Compound; Space group; Case; Theory; Remark; Result; measured
Sc3Pt2Au; No. 123; -; DFT-LDA; -; density of states within about 0.4 eV of the Fermi energy 0.695 states/eV per atom; -
In4AlAs3Sb2; No. 160; -; optPBE-vdW; -; density of states within about 0.2 eV of the Fermi energy 0.041 states/eV per atom; -
BaSrSeTe(11-20) surface; No. 160; 9.3 Å thick film; PBEsol+D3(BJ); -; electron affinity 2.39 eV; -
Y4CuZn2Ga; R-3m; (11-20) surface, 9.9 Å film; DFT-LDA; -; density of states within about 0.2 eV of the Fermi energy 1.097 states/eV per atom; -
FePdSb4(010) surface; No. 14; 12.7 Å thick film; TM; doubtful: the cells may differ in a second way, such as a distortion that only some of them made, so their differences needn't come from the stated change; electron work function 4.27 eV; -
LaPt2PdSi2; C2/m; -; r2SCAN meta-GGA; -; "unit-cell parameter a 7.296 Å; lattice parameter b 4.213 Å; c 7.063 Å"; -
Ba2SrSn2Sb4; C2/m; (010) surface, 10.7 Å film; r2SCAN meta-GGA; -; ionization potential 3.28 eV; -
NiCu2(0001) surface; No. 164; 6.1 Å thick film; r2SCAN meta-GGA; -; surface energy σ 1.66 J/m²; -
Zr2TiN2; No. 12; -; r²SCAN+rVV10; doubtful: it includes the strain energy of another functional's geometry; enthalpy of formation -1.74 eV per atom; -
LaTlI; No. 164; isolated sheet, 1 layer thick; r²SCAN+D3(BJ); -; calculated smallest direct gap 1.074 eV; -
LuTlPo2; No. 166; -; optB88-vdW; -; "c33 52.53 GPa; c44 26.14 GPa; Poisson's ratio from the Hill-averaged bulk and shear moduli 0.252; isotropic aggregate VP 2.552 km s⁻¹; transverse wave speed cT in a polycrystalline solid 1.469 km s⁻¹; Debye temperature ΘD from the average sound velocity 146.5 K"; -
NbWS4; P1; neutral W vacancy, 36-atom cell; r2SCAN meta-GGA; -; density of states within about 0.4 eV of the Fermi energy 0.499 states/eV per atom; -
Y3RhZn2; No. 123; Pt_Rh, 1/4 substitution; DFT (PBEsol); -; density of states within about 0.4 eV of the Fermi energy 0.694 states/eV per atom; -
Li2TiO3 (lithium metatitanate); No. 15; (010)-oriented surface, 8.6 Å thick film; PET-OMat-S+D3(BJ) (machine-learned potential); -; surface energy σ 2.47 J/m²; -
Mg2AuAg; -; thin (110)-oriented layer, ~9 Å thick, outermost Ag replaced by Cd; TM; doubtful; density of states within about 0.2 eV of the Fermi energy 0.316 states/eV per atom; -
InAl5N6; P3m1; C substituting for N (site 2 of 6), 16.7% C; r²SCAN+D3(BJ); doubtful; "net magnetic moment of the simulation cell (spin only) 0.220 μB; highest spin magnetic moment among all atomic sites 0.056 μB"; -
RuAl5; No. 140; Pt_Ru, 1/8 substitution; r²SCAN+D3(BJ)-ATM; -; substitutional energy -1.04 eV; -
BaCa3Sr4Cd8; R3m; -; DFT (PBEsol); -; enthalpy of formation -0.21 eV per atom; -
KScSeTe; No. 160; Sc_K^{0}, relative to the pure elements, supercell of 28 atoms; r2SCAN meta-GGA; -; energy of formation 1.92 eV; -
Ca6NiSb2; No. 189; As_Sb, 1/12 substitution; r2SCAN meta-GGA; -; substitutional energy -0.17 eV; -
Sc3RuPt2(10-10) surface; No. 164; 7.9 Å thick film; r²SCAN+SOC; -; electron work function 3.57 eV; -
CaAs; No. 189; -; r2SCAN meta-GGA; -; "unit-cell parameter a 7.871 Å; c 5.926 Å; ρ 3.604 g/cm^3; average nearest-neighbour interatomic distance 2.774 Å; average distance from Ca to its 6 nearest neighbors 3.024 Å"; a = 7.858, c = 5.921 Å (diffraction)
NiPd5Si3; No. 38; -; DFT-LDA; -; density of states within about 0.4 eV of the Fermi energy 0.256 states/eV per atom; -
Cs2NaCoF6; No. 166; Mg_Na, 1/4 substitution; r²SCAN0; -; "calculated highest occupied to lowest unoccupied eigenvalue gap 0.000 eV; net magnetic moment of the simulation cell (spin only) 15 μB; highest spin magnetic moment among all atomic sites 3.370 μB"; -